Computed values

wurtzite BAs (space group P63mc) by WC => calculated minimum vertical band gap 2.143 eV; vs expt.: BAs (F-43m): smallest direct gap = 4.12 eV (298 K, ellipsometry)
Pb2SnSTe2 (space group P3m1), +1.6% equibiaxial strain in (0001) by HSE06 => calculated minimum vertical band gap 0.787 eV, strain energy E_s 3.300 meV/atom, average in-plane stress (tensile positive) 1.088 GPa
CaZrGeO5 (space group C2/c), -1.6% equibiaxial strain in (001) by MS-B86bl => calculated minimum vertical band gap 4.390 eV
AlSiCN (space group P3m1) by r2SCAN50 => calculated minimum vertical band gap 8.183 eV
Mg2PbS3 (space group P-3m1), +2% (0001) biaxial strain, out-of-plane dimension fixed by r2SCAN => calculated minimum vertical band gap 2.263 eV
CaAlBiO (space group P63mc) by PBEsol => calculated minimum vertical band gap 0.674 eV
tetragonal SrHfO3 by r2SCAN => calculated minimum vertical band gap 4.729 eV; vs expt.: SrHfO3 (Pnma): band gap = 6.1 eV (film, spectroscopic ellipsometry)
double perovskite NaLa2TaO6, under uniaxial strain of +3% in the [100] direction by PBEsol => calculated minimum vertical band gap 4.088 eV
CsK3Cl4 (space group Cmmm), +4.5% (010) biaxial strain, out-of-plane dimension fixed by PBEsol => calculated minimum vertical band gap 4.678 eV
NaLiTeO4 (space group I-4), +0.8% uniaxial strain along [110] by evGW0@r2SCAN => calculated minimum vertical band gap 7.067 eV
InAl3Sb2As2 (space group Cm), +1.6% equibiaxial strain in (010) by r2SCANh => calculated minimum vertical band gap 0.593 eV
MgCu2GeSe4 (space group I-42m) by GW (G0W0 from HSE06) => calculated minimum vertical band gap 1.280 eV